* Zr5NbC3N3 (space group P3m1): PBE ΔHf -1.30 eV/atom
* ordered Mg0.25Zn0.75O (space group R3m): PBEsol volume 11.9 Å³/atom
* GeSi2O6 (space group C2): LDA (remark: doubtful) hole eff. mass (directional harmonic avg.) 3.234 m₀
* LuNbO4 (space group Cmmm): PBEsol volume 12.6 Å³/atom
* PdAuSn8 (space group C222): PBEsol (remark: doubtful: the k-mesh, or the interpolation on it, may be too coarse) cell length a 6.463 Å, cell length b 11.51 Å, c lattice constant 6.499 Å
* Cs2AuSbCl6 (space group P4/mmm): PBE+D3(BJ) (remark: doubtful) N(EF) 0.172 states/eV per atom
* Tl2AuCoF6 (space group P-1): r2SCAN maximum spin magnetic moment on a single atom 2.820 μ_B
* Pb2SnTiO6 (space group Amm2): SevenNet-l3i5 (machine-learned potential) volume 13.8 Å³/atom
* ordered Sb2S1.5Te1.5 (space group C2/m), -1% biaxial strain in the (001) plane: PBE+D3(BJ) strain energy Es 1.151 meV per atom, ⟨σ∥⟩ (tension positive) -0.667 GPa
* NaLiAu2Ge2 (space group Imm2), +0.8% biaxial strain in the (100) plane: PBEsol density of states N(E) averaged over approximately EF ± 0.2 eV 0.261 states/eV per atom, strain energy Es 0.463 meV per atom, ⟨σ∥⟩ (tension positive) 0.550 GPa
* In2GaAlN4 (space group Pmm2): PBEsol theoretical band-gap energy 0.35 eV
* TaVRh2 (space group P4/mmm): PBE density of states N(E) averaged over approximately EF ± 0.2 eV 0.924 states/eV per atom, average vF 3.940 10⁵ m/s
* rock-salt LiBr (space group Fm-3m): PBE volume 20.9 Å³/atom [measured: volume 20.81 Å³/atom (diffraction)]
* GeSi2 (space group Imm2), at 0.5 GPa: PBEsol volume 20.9 Å³/atom
* TiNbSi4 (space group F222), +1.5% uniaxial strain along [001], other dimensions held: PBEsol mean nearest-neighbour distance 2.560 Å, shortest Nb–neighbor distance in the first coordination shell 2.600 Å, longest center-to-vertex distance in the Nb coordination polyhedron 2.792 Å
* In4Te2SeS (space group P3m1): r2SCAN+D3(BJ) theoretical minimum direct band gap 0.460 eV
* Au3InGe4 (space group P-3m1): PET-MAD-S 1.6 (machine-learned potential) ΔHf 0.14 eV/atom
* Li3AlAs2Mo2O14 (space group P-1), +1.2% uniaxial strain along [001]: PBE0@PBE theoretical minimum direct band gap 5.458 eV
* W4VN5 (space group I4/m), at 4.5 GPa: LDA (remark: doubtful) density of states N(E) averaged over approximately EF ± 0.2 eV 0.569 states/eV per atom, maximum spin magnetic moment on a single atom 1.552 μ_B
* B20 CoSi: PW91 volume 11.0 Å³/atom
* ordered ZnS0.625Se0.375 (space group P3m1): PBEsol CBM effective mass 0.14 m₀
* 2H-WTe2 (space group P6_3/mmc): rVV10 mean nearest-neighbour distance 2.768 Å, cell length a 3.597 Å, c lattice constant 14.26 Å, average distance from the Te site to its 3 nearest neighbors 2.768 Å
* SnZnS2 (space group Cm): PBE+D3(BJ) hole eff. mass (directional harmonic avg.) 0.334 m₀, polycrystalline shear modulus in the Voigt-Reuss-Hill approximation 21.73 GPa, E_VRH 54.50 GPa, νH 0.254
* ordered NiGe0.5Si0.5 (space group Pmn2_1), -2% biaxial strain in the (010) plane: PBEsol density of states N(E) averaged over approximately EF ± 0.2 eV 0.264 states/eV per atom, strain energy Es 7.478 meV per atom, ⟨σ∥⟩ (tension positive) -4.146 GPa
* TiSn2S6, free-standing 2D crystal: HSE03 CBM depth below vacuum 5.60 eV
* Re2Si (space group I4/mmm): PBEsol ρ 16.50 g/cm3, mean nearest-neighbour distance 2.551 Å, cell length a 2.912 Å, c lattice constant 9.509 Å, average distance from the Si site to its 14 nearest neighbors 2.754 Å
* Hf2SiO (space group R-3m): MACE-MPA-0 (machine-learned potential) (remark: doubtful: it relaxed to a cell whose proportions differ from the given one's by over 8%) volume 15.2 Å³/atom
* HfNb2CrC4 (space group R3m): PET-OMat-S (machine-learned potential) volume 11.0 Å³/atom
* FeSi-type RuGe, +1.5% biaxial strain in the (001) plane, other dimensions held: PBEsol lowest q = 0 optical phonon frequency ν_opt (minus sign if imaginary) 113.0 cm^-1
* Ba3HfTi2O9 (space group Amm2): SevenNet-l3i5+D3(BJ) (machine-learned potential) lowest q = 0 optical phonon frequency ν_opt (minus sign if imaginary) 80.51 cm^-1
* W2Mo2Se3Te5 (space group P3m1), +1% uniaxial strain along [0001]: rev-vdW-DF2 cell length a 3.442 Å, c lattice constant 27.69 Å, ρ 8.383 g/cm3, mean nearest-neighbour distance 2.658 Å, shortest Mo–neighbor distance in the first coordination shell 2.562 Å, longest center-to-vertex distance in the Mo coordination polyhedron 2.725 Å
* ordered CdS0.5Se0.5 (space group P-6m2): WC theoretical band-gap energy 0.00 eV